Calculated properties

Task: estimate the HSE06 result for CuNaTe4Y2 (No. 160).
Answer: theoretical minimum vertical gap between the valence and conduction bands 1.92 eV

Task: estimate the r2SCAN result for Na2HgTe (Fm-3m).
Answer: modulus of rigidity (G) 14 GPa and Young's modulus 35 GPa

Task: estimate the HSE06 result for Cl2INbTe (No. 13).
Answer: theoretical band gap 1.60 eV

Task: estimate the PBE result for Fe2Rh5Sc (No. 123).
Answer: density 9.85 g/cc, formation energy with respect to competing phases 10 meV/atom, E_coh 5.65 eV/atom and density of states at the Fermi energy 1.03 per eV per atom

Task: estimate the r2SCAN+U result for Co2CrO6Sb (No. 146).
Answer: density 6.01 g/cc and formation energy with respect to competing phases 26 meV/atom

Task: estimate the PBE0 result for Cs2NaYCl6 (dicesium sodium yttrium hexachloride) (No. 225).
Answer: atomic volume 31.8 Å^3/atom
Experimentally, Cs2NaYCl6 (Fm-3m) has a volume of 30.97 Å³/atom (diffraction).

Q: What does r2SCAN give for Fe2O4Rb (No. 182)?
A: The net magnetization is 0.00 μB/atom.

Task: estimate the r2SCAN result for CrRuO4 (Cmmm).
Answer: density 5.98 g/cc, formation energy with respect to competing phases 7 meV/atom, E_coh 5.21 eV/atom and density of states at the Fermi energy 0.33 per eV per atom

Task: estimate the HSE06 result for Fe3Ni6O16Si3 (No. 5).
Answer: ΔH_f -1.99 eV/atom

Q: What does r2SCAN+U give for F6MoTl (No. 71)?
A: The density is 3.34 g/cc and the formation energy with respect to competing phases is 39 meV/atom.

Q: What does HSE06 give for LaSbSe (P4/nmm)?
A: The theoretical band gap is 0.00 eV.

Task: estimate the G0W0 from r2SCAN result for wurtzite magnesium selenide (No. 186).
Answer: theoretical direct–fundamental quasiparticle gap difference (G₀W₀, electron–hole interaction neglected) 0.00 eV

Task: estimate the r2SCAN result for RbKO (P-62m).
Answer: net magnetization 0.00 μB/atom

Q: What does r2SCAN give for monticellite (CaMgSiO4) (Pnma)?
A: The ε_∞ (r2SCAN) is 2.75.

Q: What does r2SCAN give for Ta2Be2C3 (R-3m)?
A: The theoretical band gap is 0.00 eV.

Task: estimate the r2SCAN result for AlTc3 (No. 225).
Answer: ΔH_f -0.17 eV/atom

Q: What does r2SCAN+rVV10 give for LiVO3 (P21/m)?
A: The atomic volume is 10.6 Å^3/atom.

Q: What does PBE give for B3CrTi (No. 63)?
A: The modulus of rigidity (G) is 230.3 GPa and the Young's modulus is 538 GPa.

Q: What does PBE give for tetragonal CrB (I41/amd)?
A: The modulus of rigidity (G) is 230 GPa and the Young's modulus is 551 GPa.

Task: estimate the r2SCAN result for CsNaO6V2 (No. 15).
Answer: ΔH_f -2.52 eV/atom

Task: estimate the r2SCAN+rVV10 result for BaS4SiZn (No. 40).
Answer: ΔH_f -1.40 eV/atom

Task: estimate the r2SCAN result for OsSm3 (No. 62) (remark: 4f moments left out).
Answer: net magnetization 0.00 μB/atom

Q: What does PBE give for Li2MoO4 (lithium orthomolybdate) (No. 70)?
A: The net magnetization is 0.00 μB/atom.

Task: estimate the r2SCAN result for GeLi (No. 131).
Answer: ΔH_f -0.24 eV/atom

Q: What does HSE06 give for As2H3I4N (No. 1)?
A: The theoretical minimum vertical gap between the valence and conduction bands is 2.37 eV.

Q: What does r2SCAN+U give for Fe5O12Te2 (No. 2)?
A: The ΔH_f is -1.44 eV/atom.

Task: estimate the HSE06 result for Pb2SSe (No. 166).
Answer: theoretical band gap 0.76 eV
In experiments on PbS0.5Se0.5 (alloy, Fm-3m), the band gap is 0.33 eV (300 K).

Task: estimate the r2SCAN result for half-Heusler MgNaP (No. 216).
Answer: atomic volume 21.0 Å^3/atom

Task: estimate the r2SCAN+U result for Mo4O11 (No. 7).
Answer: ΔH_f -1.93 eV/atom
When Mo4O11 (phase not stated) is measured, the formation enthalpy is -2809.3 kJ/mol, or -1.9411 eV/atom (298 K).

Q: What does r2SCAN+rVV10 give for Bi2F2O4Th (No. 139)?
A: The net magnetization is 0.00 μB/atom.

Q: What does r2SCAN+U+rVV10 fit to orders give for FeCl2 (iron dichloride) (No. 12) (transition: Néel)?
A: The θ_CW (fit to energies of magnetic configurations) is 14 K.
In the lab, FeCl2 (R-3m) shows a Curie-Weiss temperature of 20.4 K (magnetic susceptibility).

Q: What does r2SCAN give for Bi2KZn (No. 139)?
A: The theoretical band gap is 0.00 eV.